Computed values

At the Serenity (CCSD(T)-in-PBE projector embedding) level, AsH3 on a Si–Ge dimer of Si(100) at +2% strain shows a binding energy of the intact adsorbate of 0.810 eV, an activation barrier for H transfer of 0.570 eV, a binding energy of the dissociated molecule of 2.69 eV and an exothermicity −ΔE of adsorbate dissociation of 1.87 eV. Experiment gives ScF3 (Pm-3m) a volume of 16.15 Å³/atom (300 K, diffraction). According to r2SCAN+rVV10, scandium(III) fluoride in Pnma has a V/N of 10.5 Å^3/atom. According to r²SCAN, ThRhBC(210) surface in P4/nmm has a WF of 3.04 eV. At the PBEsol interface lineup with HSE06 bulk band edges including spin-orbit coupling level, the NiSi₂–Si junction (type B, boron fraction 1/3 in atomic layer 0, doping density N = 2.5 × 10²⁰ cm⁻³) shows an electron SBH of 0.861 eV. At the r2SCAN+rVV10 level, LuPdPb in F-43m shows a ΔHf of -0.72 eV per atom. According to r2SCAN+U, Ba2NiO3 in Immm has a ΔHf of -2.25 eV per atom. At the GGA-PBEsol level, Al2AsSb on Ge5Sn3 at −1.2% strain, anion first shows a magnitude of the barrier strain of 0.184 %. At the r²SCAN level, RhIr₃ in Pm-3m shows a V/N of 14.1 Å^3/atom. At the VASP (PBEsol with hybrid band edges) level, tantalum-doped WSe₂ with a dopant concentration of 10^17.1 cm⁻³, annealed at 425 °C after growth at 600 °C, an anion share of 0.3 and a hydrogen partial pressure of 10^−3.5 bar shows a log10 of the p-type carrier density in 1/cm³ of 16.66 and a thermodynamic supersaturation of -1.11 eV. At the r2SCAN+rVV10 level, the (111) surface of WTc6Pt in Fm-3m shows a surface energy σ of 2.66 J/m². According to r2SCAN+rVV10, rhodium monoboride(11-21) surface in P-6m2 has a surface energy σ of 1.87 J/m². At the HSE06, with the vacuum from r2SCAN+rVV10 level, the (0001) surface of NaSnF3 in R-3 shows an ionization energy (HSE06) of 5.73 eV and an electron affinity χ calculated with HSE06 of 2.12 eV. According to HSE, Li₄TeCl₂ in Fddd has a calculated Eg^dir of 4.52 eV. According to GGA-PBE, WC-type zirconium monotelluride(11-20) surface has a WF of 3.64 eV. At the DFT code (PBE) level, h-BN with C substitutions at B sites (0,0), (1,0), (2,1) and N sites (-1,0), (0,-1), (0,0) under an applied strain of (+1%, 0%) shows a photon energy of the ZPL of 1.430 eV, a Huang–Rhys parameter S of 2.14, a Stark-effect dipole moment change of 17.6 D and a T1 energy above the ground state of 1.01 eV. According to r2SCAN+rVV10, BaCeN₂(0001) surface in P6₃/mmc (remark: may be polar) has a surface energy σ of 2.19 J/m². According to r²SCAN, Y₃CNF₂ in R-3m has a net spin moment of 0.00 Bohr magnetons per atom. At the r²SCAN level, half-Heusler NbCoSb shows a net spin moment of 0.33 Bohr magnetons per atom. At the the study of a defect (r2SCAN+rVV10, against HSE06's band edges) level, interstitial H in KIO3 in P213 shows a ΔEf of the defect at midgap under optimal growth conditions for its formation of 1.43 eV. At the GGA-PBE level, Pa₃Si in Pm-3m shows a ΔHf of -0.31 eV per atom. According to the study of a defect (r2SCAN+rVV10, against HSE06's band edges), H in an interstitial position in BaLuInO₄ in Pnma has a ΔEf of the defect at midgap under optimal growth conditions for its formation of 0.58 eV and a formation energy of interstitial H⁺ with the Fermi level at the valence band maximum (H₂ gas reference) of -1.62 eV. At the VASP (PBE-TS) level, the SiHClBr₂ model shows a lattice energy of the crystal (UL) of 46.5 kJ mol⁻¹, a molar volume of 87.1 cm³/mol and a ρ_calc of 2.58 g/cm3. At the r²SCAN level, Na₂ThP₂ in P-3m1 shows a net spin moment of 0.00 Bohr magnetons per atom. According to r²SCAN, Y₂Ir₂Al in C2/c has a net spin moment of 0.00 Bohr magnetons per atom.